Simulation summary

crystal; symmetry; system; lab value; theory; remark; result
Zn2HfSiO6; P21/c, no. 14; -; -; SevenNet-0 (machine-learned potential); -; mean atomic volume 10.0 A^3/atom
Pt3SSe5; R3; -; -; PBE+D3(BJ); doubtful; density of states within about 0.2 eV of the Fermi energy 0.203 states/eV per atom
CuF2 (copper difluoride); -; two-dimensional (2D) nanosheet, biaxially strained in plane by -1.2%; -; DFT (r2SCAN); -; "average nearest-neighbor distance 1.912 angstrom; z_max − z_min of the atomic positions 1.917 angstrom; smallest first-neighbour distance of fluorine 1.912 angstrom; maximum distance from F to its first-shell neighbors 1.914 angstrom"
Cs2CuBiCl6; Fm-3m, no. 225; under an applied pressure of 4 GPa; -; DFT-PBEsol; -; calculated minimum direct energy gap 1.985 eV
In3GaN4; P3m1, no. 156; -; -; DFT (r2SCAN); -; Debye temperature from elastic constants 417.9 K
β-pyrochlore CsW2O6; -; biaxial ε_∥ = +1%, (001) plane; -; DFT-PBEsol; doubtful; density of states within about 0.4 eV of the Fermi energy 0.502 states/eV per atom
YGaAl2N4; P3m1; -2% uniaxial strain along [0001]; -; DFT-PBE; -; "a-axis lattice constant 3.313 angstrom; lattice parameter c 10.59 angstrom; mass density 4.432 g/cm³; average nearest-neighbor distance 1.947 angstrom; smallest first-neighbour distance of yttrium 2.123 angstrom; maximum distance from Y to its first-shell neighbors 2.324 angstrom"
Cd3ZnSe4; Cm, no. 8; -; -; PET-MAD-S 1.6 (machine-learned potential); -; lowest optical-branch frequency at the BZ center (negative for an imaginary mode) 34.06 cm-1
Zr3Al3C5; P63/mmc; +3% uniaxial strain along [0001], other dimensions held; -; DFT (r2SCAN); -; "density of states within about 0.4 eV of the Fermi energy 0.088 states/eV per atom; strain-induced change in total energy 12.31 meV per atom; uniaxial stress (+ tensile, − compressive) 10.41 GPa"
TaWMoRu; F-43m, no. 216; -; -; DFT-PBE; -; "density of states within about 0.2 eV of the Fermi energy 0.790 states/eV per atom; average electron speed at the Fermi level 3.850 10⁵ m/s"
rhombohedral LaFeO3; R-3c; -3% biaxial strain in the (0001) plane; unstrained LaFeO3 (Pnma): volume 12.14 Å³/atom (275 K, diffraction); CHGNet 0.3.0 (machine-learned potential); -; mean atomic volume 12.1 A^3/atom
CsCl-type PdAl; -; under an applied pressure of 5 GPa; -; DFT (LDA); -; calculated electronic band gap 0.00 eV
BaCl2 (barium dichloride); Pnma, no. 62; biaxial ε_∥ = -1.2%, (001) plane; unstrained BaCl2 (Pnma): static permittivity 9.81 (298 K); DFT-PBEsol; -; static dielectric constant 9.9
cubic spinel trigermanium tetranitride; -; biaxial ε_∥ = +1%, (111) plane; -; HSE06@PBE; -; calculated electronic band gap 3.21 eV
ZrSnS3Se; P3m1, no. 156; -; -; PBE+D3(BJ); -; "mass density 4.722 g/cm³; average nearest-neighbor distance 2.620 angstrom; a-axis lattice constant 3.595 angstrom; lattice parameter c 12.10 angstrom; mean distance d_avg of the 6 nearest atoms from the Zr site 2.638 angstrom"
WIr; Pm-3m; on the lattice of WAg; -; LAK; -; "density of states within about 0.2 eV of the Fermi energy 1.693 states/eV per atom; average electron speed at the Fermi level 4.496 10⁵ m/s"
AgIn; C2/m, no. 12; biaxial ε_∥ = +1.5%, (001) plane; -; DFT-PBEsol; -; lowest optical-branch frequency at the BZ center (negative for an imaginary mode) 68.96 cm-1
La4Fe3Sn8; Pmm2, no. 25; -; -; DFT-PBE; -; magnetic moment per atom 0.12 μ_B/atom
W4Se5S3; Cm, no. 8; -; -; PBE+D3(BJ); -; calculated electronic band gap 0.85 eV
SnO2; Fd-3m; -; SnO2 (P42/mnm): volume 11.92 Å³/atom (diffraction); DFT-PBE; -; mean atomic volume 29.7 A^3/atom
Fe2AsBr; P-6m2, no. 187; under an applied pressure of 15 GPa; -; rev-vdW-DF2; -; magnetic moment per atom 0.54 μ_B/atom
LaYAl2O6; R32, no. 155; -; -; HSE06@PBE; -; calculated electronic band gap 6.68 eV
Pb3C2Ge; P3m1, no. 156; -; -; DFT (LDA); -; "mass density 9.287 g/cm³; average nearest-neighbor distance 2.406 angstrom; a-axis lattice constant 3.664 angstrom; lattice parameter c 22.10 angstrom; Pb-site bond distance averaged over the first neighbor shell 2.411 angstrom"
W2MoO9; Cmmm; -1.5% biaxial strain in the (001) plane; -; PET-MAD-S 1.6 (machine-learned potential); -; mean atomic volume 14.5 A^3/atom
TiRuO4; Cmmm, no. 65; -; -; DFT-PBE; -; magnetic moment per atom 0.22 μ_B/atom
Cs3InI3Br3; R3m, no. 160; under an applied pressure of 1 GPa; -; DFT-PBEsol; -; "a-axis lattice constant 8.744 angstrom; lattice parameter c 20.00 angstrom; mass density 4.266 g/cm³; average nearest-neighbor distance 3.020 angstrom; mean distance d_avg of the 6 nearest atoms from the In site 2.755 angstrom"
NaBiS2 (sodium bismuth disulfide); Cccm, no. 66; -; -; DFT-PBEsol; doubtful; CBM effective mass 0.20 m_0
AuBiAsCl; R3m, no. 160; -; -; MACE-MPA-0 (machine-learned potential); doubtful: it relaxed to a cell whose proportions differ from the given one's by over 8%; "Voigt–Reuss–Hill shear modulus 7.00 GPa; Young's modulus (Voigt–Reuss–Hill average) 18.89 GPa; elastic stiffness c11 38.95 GPa; elastic stiffness c12 21.22 GPa; elastic stiffness c13 10.41 GPa; elastic stiffness c33 30.90 GPa"
MoVSe4; P-6m2, no. 187; -; -; DFT (r2SCAN); -; magnetic moment per atom 0.16 μ_B/atom
LaTiNO2; Imma; -; -; DFT (r2SCAN); -; calculated electronic band gap 1.30 eV
Na3InF6 (sodium hexafluoroindate); Fm-3m, no. 225; under an applied pressure of 20 GPa; -; DFT-PBEsol; -; lowest optical-branch frequency at the BZ center (negative for an imaginary mode) -205.8 cm-1
A15 V3Ge; Pm-3n; -; volume 13.65 Å³/atom (diffraction); SevenNet-0 (machine-learned potential); -; mean atomic volume 13.5 A^3/atom